Calculated properties

| Crystal | Symmetry | Case | Functional | Remark | Result | experimental value |
|---|---|---|---|---|---|---|
| Sc3SeTe2 | P-3m1, No. 164 | - | HSE06 | without LO-TO splitting | highest optical phonon frequency at Γ 248 cm^-1 | - |
| Lu5O12TlW | P1, No. 1 | - | r2SCAN | - | ρ 9.815 g cm⁻³; mean NN distance 2.055 Å; cell parameter a 6.266 Å; cell length b 6.389 Å; unit-cell parameter c 6.398 Å; ⟨d_NN⟩ (Tl site, 7-fold coordination) 2.423 Å | - |
| AgF2Na | P6_3/mmc, No. 194 | - | PBEsol+D3(BJ) | - | median optical transition energy 8.110 eV | - |
| LaPRh | P6_3/mmc, No. 194 | - | r2SCAN | - | ΔE_f -1.4 eV/atom | - |
| ZrCuSiAs-type AsLaOZn | P4/nmm, No. 129 | - | PBEsol | - | calculated bandgap 0.5 eV | band gap = 1.5 eV (tetragonal ZrCuSiAs-type, quoted from earlier work) |
| CSn7 | P-43m, No. 215 | +3% shear strain between [001] and [110] | PET-MAD-S 1.6 (machine-learned potential) | without LO-TO splitting | highest optical phonon frequency at Γ 454 cm^-1 | - |
| KLi2P | R-3m, No. 166 | - | PET-OMAD-S+D3(BJ) (machine-learned potential) | - | lowest q = 0 optical phonon frequency ν_opt (minus sign if imaginary) 94.93 cm^-1 | - |
| Cu3Ge2Sc3Si | P-62m, No. 189 | - | PBEsol | - | K_0 120 GPa | - |
| Mg2Cd3S5 | R-3m | - | HSE06 | - | calculated bandgap 1.8 eV | - |
| Na4OBrI | I4mm | - | HSE06 | - | cell parameter a 4.582 Å; unit-cell parameter c 15.58 Å; ρ 3.197 g cm⁻³; mean NN distance 2.521 Å | - |
| Cd3LiPt4 | I4/mmm, No. 139 | on the lattice of Cd3Pt4In | PBEsol | - | lowest q = 0 optical phonon frequency ν_opt (minus sign if imaginary) 61.87 cm^-1 | - |
| BaPt3Si2 | P6/mmm, No. 191 | on the lattice of BaPt3Ge2 | PBEsol | - | calculated bandgap 0.0 eV | - |
| SnB2TiO6 | R-3 | +1.6% biaxial strain in the (11-20) plane, other dimensions held | PBEsol | - | strain energy 4.705 meV/atom; average in-plane stress (tensile positive) 4.111 GPa | - |
| PdPtS4 | P2_1/c, No. 14 | - | r2SCAN+rVV10 | - | ΔE_f -0.4 eV/atom | - |
| Al3Bi2P | P3m1, No. 156 | - | PET-OMAD-S (machine-learned potential) | - | elastic stiffness c44 21.96 GPa; Poisson's ratio (Voigt–Reuss–Hill average) 0.304; longitudinal wave speed c_L in a polycrystal 3.900 km/s; polycrystalline transverse sound velocity 2.070 km/s; Debye temperature Θ_D from the average sound velocity 227.8 K | - |
| CsKRb2Te2 | P-3m1 | - | r2SCAN | - | ε_s 13 | - |